Computed values

Task: estimate the PBEsol result for Fe3GaAl2 (#123).
Answer: a-axis lattice constant 2.853 angstrom and lattice parameter c 8.514 angstrom

Task: estimate the LDA result for Sr5Bi2O2 (#123).
Answer: effective mass of electrons 0.14 m0

Task: estimate the r²SCAN result for a Te-on-Fe substitution (TeFe) in Fe2O3 (ferric oxide) (#167) (1 of 16 replaced).
Answer: a-axis lattice constant 5.116 angstrom, lattice parameter c 13.86 angstrom, average nearest-neighbor distance at the 6-coordinate dopant site 1.960 angstrom and per-atom volume change ΔV/V_0 21.18 %

Task: estimate the rev-vdW-DF2 result for a neutral native Li interstitial (Li_{i}) in LiSnS2 (#166) (28-site supercell) (remark: doubtful: the cells may differ in a second way, such as a distortion that only some of them made, so their differences needn't come from the stated change).
Answer: density of states within about 0.4 eV of the Fermi energy 0.184 states/eV per atom

Q: What does rVV10 give for In2Te5 (diindium pentatelluride) (#12) (remark: doubtful)?
A: The hole conductivity effective mass (directional harmonic mean) is 0.512 m0.

Task: estimate the PBEsol result for SrCaMg4Al4N8 (#1).
Answer: threshold energy for strong absorption (10 per micrometer) 3.361 eV, 589 nm reflectivity 18.64 %, n(589 nm) 2.520, k (589 nm) 0.000, n(193 nm) 2.094 and k (193 nm) 1.249

Task: estimate the rSCAN result for a neutral Ni vacancy (VNi) in Ni2Si3 (#194) (40-site supercell).
Answer: density of states within about 0.4 eV of the Fermi energy 0.273 states/eV per atom

Q: What does r²SCAN give for BaSrTl2I6 (#146)?
A: The atomic volume is 50 Å3/atom.

Q: What does MACE-MPA-0 (machine-learned potential) give for the (10-10) surface of CaSn2Te3 (P-3m1) (3.9 Å film)?
A: The surface energy per unit area is 0.3 J/m².

Q: What does r2SCAN+SOC give for the (11-20) surface of Li2CaAg2P2 (R-3m) (10.6 Å film)?
A: The valence band maximum below the vacuum level is 4.3 eV.

Q: What does PBEsol give for Ag4Hg2Sn2SeS7 (P1)?
A: The ΔE_mix vs. Pmn21 Ag2HgSnSe4 and Pmn21 Ag2HgSnS4 is -0.558 meV/atom.

Task: estimate the PBEsol+DMFT result for CaNi2SiAs (#107).
Answer: largest long-lived d-shell local moment in the paramagnetic state 0.071 μ_B, maximum instantaneous local moment of a d shell 0.965 μ_B and ratio of the quasiparticle effective mass to the band mass 1.233

Q: What does r²SCAN give for NiNb2S4TeSe (P-1) (remark: doubtful: it includes the strain energy of another functional's geometry)?
A: The ΔE_mix vs. C2/m NiNb2S4Se2 and C2/m NiNb2S4Te2 is -0.925 meV/atom.

Task: estimate the HLE17 result for a Ta-on-Lu substitution (Ta_{Lu}) in scheelite-type lutetium orthovanadate (#88) (1 of 4 replaced) (remark: doubtful).
Answer: M_tot per cell 0.000 μ_B and highest spin moment of any atom 1.024 μ_B

Q: What does r²SCAN give for Sr2CaIn2As4 (C2/m)?
A: The calculated E_g is 0.5 eV.

Task: estimate the HSE06 result for the (110) surface of La2Si2O7 (C2/m) (17.0 Å film).
Answer: surface energy per unit area 0.8 J/m²

Task: estimate the HISS result for a Sb-on-S substitution (SbS) (site 3 of 7) in a sheet of W5S7Se3 (1 of 14 replaced).
Answer: EA 5.3 eV

Task: estimate the r2SCAN+SOC result for a Zn-on-Al substitution (ZnAl) in Ti3Cu4Al (#25) (1 of 4 replaced).
Answer: density of states within about 0.4 eV of the Fermi energy 0.666 states/eV per atom

Task: estimate the PBEsol result for the (110) surface of TaVRuAl (F-43m) (8.7 Å film).
Answer: surface energy per unit area 2.5 J/m²

Experiment gives Ca2CdSb2 (Pnma) a volume of 29.25 Å³/atom (120 K, diffraction).
Task: estimate the PBEsol result for Ca2CdSb2 (Pnma).
Answer: atomic volume 28 Å3/atom

Task: estimate the PBEsol result for neutral antisite Te on the vanadium sublattice (Te_{V}) in V2Te3 (#167) (30-site supercell).
Answer: mean outward NN displacement Δr around the defect 0.230 angstrom and maximum host-atom displacement 0.397 angstrom

Q: What does PBEsol give for Zr2Ir (#140)?
A: The density of states within about 0.4 eV of the Fermi energy is 1.126 states/eV per atom.

Q: What does MACE-MPA-0 (machine-learned potential) give for the IrRhZnSn (110) surface (#216) (thickness t = 6.6 Å)?
A: The surface energy per unit area is 1.2 J/m².

Task: estimate the PBEsol result for Co5Se8 (#216).
Answer: heat of formation -0.3 eV atom⁻¹